First-principles data

Q: What does r2SCAN give for Au6Ag (P4/mmm)?
A: The lattice constant a is 4.018 Å, the lattice constant c is 8.159 Å, the density is 16.26 g/cm³ and the mean distance to the nearest neighbour is 2.804 Å.

Q: What does HSE06 give for Cs3Li3P2 (R-3m)?
A: The calculated smallest direct gap is 2.379 eV.

Task: estimate the AM05 result for V3Cu2 (I4/mmm) (under an applied pressure of 6 GPa).
Answer: density of states within about 0.2 eV of the Fermi level 0.709 states/eV per atom

Task: estimate the OFR2 result for BaPtH4 (Immm).
Answer: energy of formation -0.60 eV/atom

Q: What does r²SCAN+rVV10 give for Ge2STe3 (Cm) (+0.8% biaxial strain in the (001) plane) (remark: doubtful: a label or description may not fit the structure that was computed)?
A: The calculated band gap is 0.26 eV.

Task: estimate the PBEsol result for ordered KAuSe1.5S0.5 (Amm2) (keeping the Rb2Au2Se3S lattice) (remark: without LO-TO splitting).
Answer: top optical phonon 305 cm-1

In experiments on Sr2Ta2O7 (Cmcm) at ambient pressure, the band gap is 4.6 eV (powder).
Task: estimate the RS-DDH result for Sr2Ta2O7 (Cmcm) (under an applied pressure of 15 GPa).
Answer: calculated band gap 4.88 eV

Task: estimate the PET-OMAD-S (machine-learned potential) result for ordered AlAs0.4Sb0.6 (R-3m) (-3% biaxial strain parallel to (11-20)) (remark: without LO-TO splitting).
Answer: top optical phonon 294 cm-1

Experiment gives MgGeN2 (Pna21) a band gap of 4.28 eV (film, optical transmittance).
Task: estimate the HSE06 result for MgGeN2 (R-3m) (-3% biaxial strain in the (10-10) plane, other dimensions held).
Answer: calculated smallest direct gap 4.726 eV

Q: What does r2SCAN give for Hf2TiSiC4 (P3m1)?
A: The volume is 13.8 Å³/atom.

Q: What does PET-MAD-S 1.6+D3(BJ) (machine-learned potential) give for ordered Hg0.75Cd0.25Se0.25Te0.75 (Pmm2) (keeping the Hg3ZnSeTe3 lattice) (remark: without LO-TO splitting)?
A: The top optical phonon is 179 cm-1.

Measurements on SrTe (Fm-3m) find a smallest direct gap of 3.6 eV (optical spectroscopy).
Q: What does PBEsol give for zinc-blende SrTe?
A: The calculated band gap is 2.71 eV.

Experimentally, TiSe2 (P-3m1) has a volume of 21.80 Å³/atom (diffraction).
Q: What does LDA give for TiSe2 (R3m)?
A: The volume is 20.1 Å³/atom.

Task: estimate the rVV10 result for ZrMoSe3Te (P3m1) (+1% biaxial strain parallel to (0001), zero out-of-plane strain) (remark: without LO-TO splitting).
Answer: top optical phonon 300 cm-1

Q: What does r2SCAN give for Sr2YSbO6 (C2/m)?
A: The energy of formation is -2.94 eV/atom.

Q: What does HSE06 give for Ca2OPo (P4/nmm)?
A: The calculated band gap is 2.53 eV.

When SbSeBr (Pnma) is measured, the band gap is 1.92 eV (single crystal, photoconductivity spectrum).
Task: estimate the HSE06+D3 result for SbSeBr (P21/m).
Answer: calculated band gap 1.46 eV

Task: estimate the optB86b-vdW result for ordered Mg0.5Zn0.5ZrBi (Imma) (remark: doubtful: it includes the strain energy of another functional's geometry).
Answer: energy of mixing from MgZrBi and ZnZrBi in the P4/nmm structure 10.16 meV/atom

Task: estimate the RPA@r²SCAN result for Au2As (Fm-3m).
Answer: energy of formation 0.28 eV/atom

Q: What does PBEsol give for ordered In0.5Al0.5As0.75Sb0.25 (R3m)?
A: The volume is 26.9 Å³/atom.

Q: What does HSE06 give for YRhNi2 (C2/m) (remark: doubtful: it relaxed to a cell whose proportions differ from the given one's by over 8%)?
A: The net moment is 0.34 μB/atom.

Task: estimate the PET-OMAD-S (machine-learned potential) result for B4NP2As (Pmm2).
Answer: bulk modulus 177 GPa

Q: What does rVV10 give for 1T-TiS2 (P-3m1) (+1.2% shear strain between [1-100] and [11-20])?
A: The density of states within about 0.2 eV of the Fermi level is 0.147 states/eV per atom, the energy relative to the unstrained cell is 0.460 meV/atom and the shear stress is 0.635 GPa.

Task: estimate the SevenNet-l3i5 (machine-learned potential) result for CaSnS2 (P4/mmm) (keeping the CaSnSe2 lattice) (remark: without LO-TO splitting).
Answer: top optical phonon 146 cm-1

When FeNbF6 (R-3) is measured, the volume is 14.85 Å³/atom (diffraction).
Task: estimate the PET-OMat-S (machine-learned potential) result for FeNbF6 (Fm-3m).
Answer: volume 17.1 Å³/atom

Q: What does PBEsol give for CdHg2Se3 (Cmc2_1)?
A: The elastic Debye temperature is 152.7 K.

Q: What does MACE-MPA-0 (machine-learned potential) give for BaCo2GeP (I4mm)?
A: The lowest optical phonon at the zone centre (negative if imaginary) is 89.47 cm⁻¹.

Task: estimate the rVV10 result for GaB2N2P (P3m1).
Answer: energy of formation -0.12 eV/atom

Q: What does MS-PBEl give for Ga2AlNP2 (I-4m2) (uniaxially strained by -1.5% along [001])?
A: The energy relative to the unstrained cell is 1.300 meV/atom and the uniaxial stress, positive in tension is -1.827 GPa.

Q: What does PBEsol give for ordered BeCd0.25Zn0.75S2 (P3m1)?
A: The volume is 17.2 Å³/atom.

Q: What does HSE12s+SOC give for LaZrCo2Si2 (P-3m1) (-3% biaxial strain in the (0001) plane)?
A: The calculated band gap is 0.00 eV.

Q: What does r²SCAN+rVV10+SOC give for Rb2ZrClI4Br (I4mm)?
A: The energy of formation is -1.84 eV/atom.